Computed values

1. Bi<sub>4</sub>Si<sub>3</sub>O<sub>12</sub> (space group I-43d): r2SCAN meta-GGA low-frequency dielectric constant 16 [lab value: static permittivity = 13.7 (single crystal, dielectric measurement versus frequency)]